Simulation summary

crystal & symmetry & system & method & remark & result & experimental value \\
\hline
tetragonal perovskite barium metatitanate & - & neutral barium vacancy (V(Ba)), 30-site supercell & rSCAN & - & computed widest gap near the Fermi level 2.126 eV; computed gap between filled and empty levels 0.000 eV & undoped BaTiO3 (tetragonal, P4mm): band gap 3.3 eV \\
bismuth tellurium chloride & P63mc, no. 186 & oxygen replacing chlorine (O(Cl)), 1 of 8 replaced & PBE0 & - & computed widest gap near the Fermi level 1.152 eV; computed gap between filled and empty levels 0.920 eV; net spin moment of the cell 1 μB; largest spin moment on one atom 0.389 μB & BiTeCl (P63mc): band gap 0.77 eV (an absorption edge that doping may raise slightly, at 5 K, by infrared transmission, on thin flakes) \\
W2SSe3 & P3m1 & - & LDA & - & computed widest gap near the Fermi level 0.747 eV; computed gap between filled and empty levels 0.747 eV & - \\
TaNbO5 & P21/m & neutral Ta-on-Nb antisite, 28-atom cell & HSE06@PBE & - & computed widest gap near the Fermi level 3.800 eV; computed gap between filled and empty levels 3.800 eV & - \\
zinc-blende SiGe & F-43m & neutral Si-on-Ge antisite, 32-atom cell & PBE & - & computed widest gap near the Fermi level 0.576 eV; computed gap between filled and empty levels 0.576 eV & Si0.5Ge0.5 (alloy, amorphous): optical gap 1.45 eV (film, hydrogenated a-Si,Ge:H, about 50 at.% Ge, glow discharge, Tauc plot) \\
cubic KSF & - & neutral fluorine vacancy (V(F)), 36-site supercell & PBE+D3(BJ) & - & computed widest gap near the Fermi level 4.788 eV; computed gap between filled and empty levels 1.516 eV & undoped K2SiF6 (Fm-3m): optical gap 9.6 eV (powder, 7.3 K, exciton peak in synchrotron VUV luminescence excitation spectrum) \\
SbI3Cl8 & P-1, no. 2 & selenium replacing chlorine (Se(Cl)) (site 2 of 4), 1 of 24 replaced & HSE06@PBE & - & computed widest gap near the Fermi level 1.187 eV; computed gap between filled and empty levels 1.187 eV; net spin moment of the cell 1 μB; largest spin moment on one atom 0.304 μB & - \\
MoWO6 & P4mm, no. 99 & - & r2SCANh & - & computed widest gap near the Fermi level 1.103 eV; computed gap between filled and empty levels 1.103 eV & - \\
W2S3Se & P3m1, no. 156 & neutral sulfur vacancy (V(S)) (site 3 of 3), 24-site supercell & HSE06@PBE & - & computed widest gap near the Fermi level 0.803 eV; computed gap between filled and empty levels 0.803 eV & - \\
Cd3Se2Te & P3m1, no. 156 & - & HSE03 & - & computed widest gap near the Fermi level 0.785 eV; computed gap between filled and empty levels 0.785 eV & - \\
rock-salt zinc monoxide & Fm-3m, no. 225 & neutral zinc vacancy (V(Zn)), 54-site supercell & r²SCAN & - & computed widest gap near the Fermi level 1.678 eV; computed gap between filled and empty levels 0.000 eV & ZnO (phase not stated): band gap 3.4 eV (intrinsic, undoped) \\
zinc telluride & - & selenium replacing tellurium (Se(Te)), 1 of 16 replaced & LDA & - & computed widest gap near the Fermi level 1.086 eV; computed gap between filled and empty levels 1.086 eV & undoped ZnTe (F-43m): band gap 2.39 eV (2 K) \\
In2GeSiO7 & Cm & neutral O vacancy (site 2 of 5), 33-atom cell & HSE06@PBE & - & computed widest gap near the Fermi level 3.113 eV; computed gap between filled and empty levels 3.113 eV & - \\
rutile (titanium(IV) oxide) & - & bismuth replacing titanium (Bi(Ti)), 1 of 8 replaced & PBEsol & doubtful & computed widest gap near the Fermi level 0.610 eV & undoped TiO2 (rutile, P42/mnm): band gap 3.0 eV (bulk) \\
WSSe & P-6m2, no. 187 & neutral tungsten-on-selenium antisite defect (W(Se)), 24-site supercell & HSE06 & - & computed widest gap near the Fermi level 0.584 eV; computed gap between filled and empty levels 0.000 eV & WSSe (P3m1): optical gap 1.9 eV (film, 1 layer, 0 K, photoluminescence) \\
InGa3Te2Se2 & P3m1 & neutral Ga-on-In antisite, 32-atom cell & HSE06@PBE & - & computed widest gap near the Fermi level 0.538 eV; computed gap between filled and empty levels 0.538 eV & - \\
gallium monoselenide & P-6m2, no. 187 & - & HSE06@PBE & - & computed widest gap near the Fermi level 1.497 eV; computed gap between filled and empty levels 1.497 eV & band gap 1.99 eV (band-edge photoluminescence peak) \\
2H-aluminum monophosphide & - & neutral aluminum vacancy (V(Al)), 36-site supercell & mBJ & doubtful & computed widest gap near the Fermi level 1.572 eV & undoped AlP (F-43m): band gap 2.45 eV (300 K) \\
Ga3ScAl2N6 & P31m, no. 157 & - & PBE & - & computed widest gap near the Fermi level 2.602 eV; computed gap between filled and empty levels 2.602 eV & - \\
PtPdSe2S2 & P21 & - & HSE06@PBE & - & computed widest gap near the Fermi level 0.867 eV; computed gap between filled and empty levels 0.867 eV & - \\
ScCu2InO4 & P-3m1 & - & PBE+U & - & computed widest gap near the Fermi level 0.845 eV; computed gap between filled and empty levels 0.845 eV & - \\
Li2TaNbO6 & R3 & - & HSE06@PBE & - & computed widest gap near the Fermi level 5.463 eV; computed gap between filled and empty levels 5.463 eV & - \\
Mg5ZnO6 & C2/m & Al substituting for Mg (site 3 of 3), 1 in 10 & PBEsol & - & computed widest gap near the Fermi level 3.209 eV; computed gap between filled and empty levels 0.000 eV & - \\
In2AlN3 & Cmc21, no. 36 & - & PBE & - & computed widest gap near the Fermi level 0.698 eV; computed gap between filled and empty levels 0.698 eV & - \\
YGe2SbTe5 & P3m1, no. 156 & lead replacing antimony (Pb(Sb)), 14.3% Pb-doped & rVV10 & - & computed widest gap near the Fermi level 0.599 eV; computed gap between filled and empty levels 0.000 eV & - \\
rock-salt lead monoselenide & - & - & LDA & - & computed widest gap near the Fermi level 0.230 eV; computed gap between filled and empty levels 0.230 eV & band gap 0.27 eV (halite) \\
In4P3As & P1, no. 1 & lead replacing indium (Pb(In)) (site 1 of 4), 1 of 16 replaced & HSE06 & - & computed widest gap near the Fermi level 0.578 eV; computed gap between filled and empty levels 0.000 eV & - \\
Ti2N2ClBr & R3m, no. 160 & - & HSE06 & - & computed widest gap near the Fermi level 1.562 eV; computed gap between filled and empty levels 1.562 eV & - \\
YScIn2N4 & R-3m, no. 166 & gallium replacing scandium (Ga(Sc)), 1 of 4 replaced & HSE03 & - & computed widest gap near the Fermi level 1.332 eV; computed gap between filled and empty levels 1.332 eV & - \\
ZrSn3Se8 & P-3m1, no. 164 & iodine replacing selenium (I(Se)) (next to 3 Sn), 6.25% I-doped & HSE03 & - & computed widest gap near the Fermi level 0.416 eV; computed gap between filled and empty levels 0.000 eV & - \\
MgZn5O6 & P3m1, no. 156 & neutral oxygen vacancy (V(O)) (site 2 of 6), 36-site supercell & HSE06@PBE & - & computed widest gap near the Fermi level 2.410 eV; computed gap between filled and empty levels 2.410 eV & - \\
BaAlBO3F2 & P-62c & La substituting for Ba, 1 in 6 & HSE06 & - & computed widest gap near the Fermi level 7.790 eV; computed gap between filled and empty levels 0.000 eV; net spin moment of the cell 1 μB; largest spin moment on one atom 0.632 μB & undoped BaAlBO3F2 (P-62c): optical gap 7.52 eV (UV absorption edge) \\